First-principles data

francium uranium selenide Fr₄USe₄ (I-42m, No. 121) / r²SCAN+rVV10 / volume 46 Å³/atom
calcium nickel germanide CaNi₅Ge₃ (P4/mbm, No. 127) / DFT (r2SCAN) / volume 14 Å³/atom
yttrium manganese indium sulfide YMnInS₃ (Cmcm, No. 63) / DFT (r2SCAN) / volume 25 Å³/atom
chromium titanium fluoride CrTiF₆ (I4/mmm, No. 139) / r²SCAN+U / volume 16 Å³/atom
Mn-Pt-Ga compound Mn₅Pt₆Ga (Immm, No. 71) / DFT (r2SCAN) / volume 15 Å³/atom
copper tantalum sulfide Cu₂Ta₃S₆ (Cmc2₁, No. 36) / DFT (r2SCAN) / volume 17 Å³/atom
In2AsSe (R-3m) / DFT (r2SCAN) / volume 24 Å³/atom
Y-Fe-Al compound YFeAl₃ (Pnma, No. 62) / DFT (r2SCAN) / volume 18 Å³/atom
ordered Rb₁.₅Na₀.₅FeCl₄ (C2/m, No. 12) / r²SCAN+U+rVV10 / volume 29 Å³/atom
rock-salt PrN / DFT (r2SCAN) / volume 18 Å³/atom [measured: volume = 16.73 Å³/atom (diffraction)]
terbium magnesium indium chloride TbMgInCl₆ (P-31c, No. 163) / r²SCAN+rVV10 / volume 29 Å³/atom
Pt-In compound Pt₃In₄ (R-3m, No. 166) / DFT (r2SCAN) / volume 21 Å³/atom
Ti5V7 (P-3m1) / DFT (r2SCAN) / volume 15 Å³/atom
Pa-Os-Rh compound Pa₄OsRh₃ (Pmm2, No. 25) / DFT (r2SCAN) / volume 21 Å³/atom
NaGeO(AsO₄) (C2/c, No. 15) / DFT (r2SCAN) / volume 11 Å³/atom
Mg-Pd-Au compound Mg₂Pd₃Au (Cmmm, No. 65) / DFT (r2SCAN) / volume 16 Å³/atom
francium mercury selenide Fr₂HgSe (Fm-3m, No. 225) / r²SCAN+rVV10 / volume 40 Å³/atom
La-Au-Sn compound LaAu₃Sn₂ (Immm, No. 71) / DFT (r2SCAN) / volume 24 Å³/atom
NH₄Zn(NH₃)PO₄ (P2₁/c, No. 14) / r²SCAN+rVV10 / volume 9 Å³/atom [measured: volume = 8.98 Å³/atom (273 K, diffraction)]
Sc5Zr5Sn6 (Amm2) / DFT (r2SCAN) / volume 23 Å³/atom
LaNiPdSnSb (P4/nmm, No. 129) / DFT (r2SCAN) / volume 21 Å³/atom
yttrium cobalt boride Y₃Co₇B₂ (P6₃/mmc, No. 194) / DFT (r2SCAN) / volume 13 Å³/atom
Ba(IO₃)F (P2₁/c, No. 14) / r²SCAN+rVV10 / volume 16 Å³/atom
Ba₂As₂Se₅ (Cc, No. 9) / r²SCAN+rVV10 / volume 32 Å³/atom [measured: Ba2As2Se5 (P21): volume = 29.21 Å³/atom (293 K, diffraction)]